DFT results

Task: estimate the PBEsol result for PbSe5Sn4 [I4/mmm, no. 139] (remark: doubtful: it includes the strain energy of another functional's geometry).
Answer: formation energy -0.47 eV per atom

Q: What does PBE give for O4VW (100) [Cmmm, no. 65] (6.6 Å thick)?
A: The mean distance to the nearest neighbour is 1.870 Å, the distance between the film's outermost nuclei is 6.269 Å and the shortest distance between two atoms is 1.759 Å.

Task: estimate the LDA result for Cd4MgS5SeZn [Pm, no. 6].
Answer: formation energy -0.80 eV per atom

Q: What does PBE+D3(BJ) give for a 2D form of CoOS [P3m1, no. 156] (1-layer slab) (remark: doubtful)?
A: The work function is 5.36 eV.

Task: estimate the HSE06 result for N2ThY [P4/mmm, no. 123].
Answer: calculated band gap 0.00 eV

Task: estimate the PBEsol result for AuIn2Ni2 [P3m1, no. 156].
Answer: lattice constant a 4.281 Å, lattice constant c 5.223 Å, density 10.89 g/cm³, mean distance to the nearest neighbour 2.561 Å and shortest distance between two atoms 2.508 Å

Task: estimate the PBE+D4 result for ordered K0.5Na0.5I (11-20) [R-3m, no. 166] (9.4 Å thick).
Answer: ionization potential 5.53 eV

Task: estimate the PBE result for Te substituting for Sb in NaSnSb [P63mc] (1 in 8).
Answer: calculated gap between filled and empty levels 0.000 eV

Q: What does PET-MAD-S 1.6 (machine-learned potential) give for Al4AsP2Sb [Amm2, no. 38]?
A: The formation energy is -0.53 eV per atom.

Task: estimate the PBEsol result for Al substituting for Si (site 2 of 3) in Ge3Si3C2 [P3m1] (1 in 12).
Answer: density of states within about 0.4 eV of the Fermi level 0.216 states/eV per atom

Q: What does PBE+D3(BJ) give for Al2AsInP2 (100) [Imm2, no. 44] (4.0 Å thick)?
A: The ionization potential is 5.66 eV.

Q: What does r2SCAN+D3(BJ) give for MoS2Se2W [Cm, no. 8]?
A: The calculated band gap is 0.96 eV.
As measured, MoS2Se2W (alloy, P63/mmc) has an optical gap of 1.74 eV (nanostructure, UV-Vis absorbance).

Q: What does PBEsol give for a substitutional bismuth impurity at the selenium site (Bi_Se) in tiemannite (HgSe) (substituted fraction x = 1/16)?
A: The substitution energy is 1.42 eV.

Q: What does PBE give for a 2D form of Hf2Se6Ti [R-3, no. 148] (1-layer slab)?
A: The ionization potential is 5.28 eV.

Q: What does SevenNet-l3i5 (machine-learned potential) give for a neutral missing nitrogen atom (v_N) (site 1 of 2) in beta-N4Si3 (28-atom host supercell, Si-rich regime)?
A: The formation energy is 3.11 eV.

Q: What does HSE06@PBE give for a 2D form of PbSe [Cmcm, no. 63] (thickness of 2 layers)?
A: The calculated band gap is 1.50 eV.
Experiment gives bulk PbSe (phase not stated) a band gap of 0.26 eV (298 K, direct, at L, optical absorption).

Q: What does MACE-MPA-0 (machine-learned potential) give for zircon-type O4SiZr?
A: The volume is 11.4 Å³ per atom.
Experiment gives it a volume of 10.99 Å³/atom (diffraction).

Task: estimate the HSE06 result for Bi4Se4I3Br [Pm] (remark: doubtful: it includes the strain energy of another functional's geometry).
Answer: energy of mixing from BiSeI and BiSeBr in the Pnma structure 1.456 meV/atom

Task: estimate the PBEsol result for Ag2Ga2Mg4SSe7 [Pm, no. 6].
Answer: volume 24.8 Å³ per atom

Q: What does TPSS give for a substitutional arsenic impurity at the sulfur site (As_S) (site 3 of 3) in a sheet of ordered Hf0.8Zr0.2S2 (10% As doping)?
A: The work function is 6.26 eV.

Task: estimate the r²SCAN result for a substitutional gold impurity at the platinum site (Au_Pt) in FeMnNi5Pt [Immm, no. 71] (substituted fraction x = 1/4).
Answer: density of states within about 0.4 eV of the Fermi level 0.536 states/eV per atom, spin polarisation near the Fermi level -42.34 %, net spin moment of the cell 42.32 μB and largest spin moment on one atom 3.599 μB

Task: estimate the PET-OMAD-S (machine-learned potential) result for the (11-20) surface of HgZnSSe [P3m1] (4.0 Å film).
Answer: surface energy 0.17 J/m²

Q: What does LDA give for CaGaPt (010) [Pnma, no. 62] (6.6 Å thick) (remark: doubtful)?
A: The density of states within about 0.2 eV of the Fermi level is 0.461 states/eV per atom.

Task: estimate the PBEsol result for ordered CuBr0.25Cl0.75 [P-43m, no. 215].
Answer: volume 19.3 Å³ per atom

Task: estimate the r²SCAN result for fergusonite O4TaY [C2/c, no. 15].
Answer: lattice constant a 6.989 Å, lattice constant b 10.97 Å, lattice constant c 5.059 Å, density 7.535 g/cm³, mean distance to the nearest neighbour 1.960 Å and β of the conventional cell 130.6 °
Experimentally, it has b = 10.931 Å (powder X-ray diffraction, on the paper's own axes). Experimentally, O4TaY (phase not stated) has a density of 7.5 g/cm³ (Nb-activated phosphor).

Task: estimate the r2SCAN+D4 result for a substitutional indium impurity at the gallium site (In_Ga) (site 1 of 3) in AsGa6P3Sb2 [P1, no. 1] (substituted fraction x = 1/18) (remark: doubtful: it includes the strain energy of another functional's geometry).
Answer: substitution energy 0.35 eV

Q: What does r2SCAN+D4 give for the (11-20) surface of Ga2NP [P3m1] (7.0 Å film)?
A: The ionization potential is 5.50 eV.

Q: What does PBEsol give for Al3AsInSb3 (11-20) [R3m, no. 160] (17.3 Å thick)?
A: The surface energy is 0.88 J/m².

Q: What does Stillinger-Weber (force field) give for the (10-10) surface of HgZnSe2 [P63mc] (11.0 Å film)?
A: The surface energy is 0.59 J/m².

Q: What does PBE give for Ag2Al2Cu (001) [C2/m, no. 12] (4.6 Å thick) (remark: doubtful)?
A: The density of states within about 0.2 eV of the Fermi level is 0.449 states/eV per atom.

Task: estimate the PBEsol result for Ga2NAs [C2/m].
Answer: density of states within about 0.2 eV of the Fermi level 0.124 states/eV per atom

Q: What does PET-OMAD-S (machine-learned potential) give for ordered Sn0.5Si0.5C [P3m1, no. 156]?
A: The lowest optical phonon at the zone centre (negative if imaginary) is 81.24 cm⁻¹.